DFT results

| Crystal | Symmetry | Theory | Result | measured |
|---|---|---|---|---|
| Ru₂Cu | I4/mmm | r2SCAN+rVV10 | atomic volume 12.9 Å³/atom | - |
| AlB2-type TiB2 | P6/mmm | DFT (r2SCAN) | density ρ 4.519 g/cm³; mean nearest-neighbour distance 1.956 angstrom; lattice parameter a 3.025 angstrom; c lattice constant 3.222 angstrom; mean separation ⟨d⟩ between titanium and its 12 closest neighbors 2.376 angstrom | density 4.45 g/cm³ (ceramic), a = 3.031, c = 3.238 Å (diffraction) |